DFT results

formula, space group, system, theory, remark, highest-frequency Γ mode without LO–TO splitting [cm⁻¹], experiment
berndtite (tin(IV) sulfide), P-3m1, -, r2SCAN+rVV10, without LO-TO splitting, 351, "highest zone-centre phonon 339 cm⁻¹ (single crystal, room-temperature far-infrared reflectivity)"
ZrMoN2, R-3m, -, SevenNet-l3i5 (machine-learned potential), without LO-TO splitting, 427, -
δ-niobium mononitride, -, -, PW91, without LO-TO splitting, 378, -
wurtzite tin carbide, P6_3mc, -, PBE, without LO-TO splitting, 615, -
ZnAlC, F-43m, -, MACE-MPA-0 (machine-learned potential), without LO-TO splitting, 224, -
ScGaAlN3, P3m1, -, MACE-MPA-0 (machine-learned potential), without LO-TO splitting, 668, -
cubic perovskite SrNbO3, Pm-3m, -1.5% uniaxial strain along [110], LDA, without LO-TO splitting, 680, -
Al6NP5, C222, -, SevenNet-0 (machine-learned potential), without LO-TO splitting, 440, -
ScP (scandium phosphide), F-43m, -, LDA, without LO-TO splitting, 333, -
Ir11Ni, P-6m2, at 4 GPa, PBE, without LO-TO splitting, 253, -
VHfSiN, R3m, -, PET-MAD-S 1.6 (machine-learned potential), without LO-TO splitting, 566, -
ordered Hf0.5Zr0.5O2, Cmmm, -, PBEsol, without LO-TO splitting, 782, -
B20 CoSi, P213, -, GFN1-xTB (tight binding), without LO-TO splitting, 411, "highest zone-centre phonon 423.4 cm⁻¹ (B20 cubic, single crystal, 40 K, inelastic neutron scattering)"
MoSSe, -, "two-dimensional crystal, +1% biaxial strain in its plane", PBEsol, without LO-TO splitting, 438, -
IrCo3GeSi3, R3, at 4.5 GPa, PBEsol, without LO-TO splitting, 423, -
BeCd3S3Se, R3m, -, PET-OMAD-S (machine-learned potential), without LO-TO splitting, 596, -
Ba3Fe2O6, I4/mmm, -, PET-OMat-S (machine-learned potential), without LO-TO splitting, 576, -
LaY, P-6m2, at 4 GPa, LDA, without LO-TO splitting, 124, -
Na2Be2O3, P2_1/c, +3.38% shear strain between [001] and [010], CHGNet 0.3.0 (machine-learned potential), without LO-TO splitting, 840, -
Cd3S2Te, P3m1, -3% biaxial strain in the (0001) plane, CHGNet 0.3.0 (machine-learned potential), without LO-TO splitting, 227, -
KLaHf2O6, Amm2, -, PBEsol, without LO-TO splitting, 781, -
Ga4P2AsSb, R3m, -, MACE-MPA-0+D3(BJ) (machine-learned potential), without LO-TO splitting, 365, -
MgYAuPb, F-43m, "+2% biaxial strain in the (001) plane, other dimensions held", SevenNet-0 (machine-learned potential), without LO-TO splitting, 159, -
RbAu, Pm-3m, -, PBEsol, without LO-TO splitting, 73, -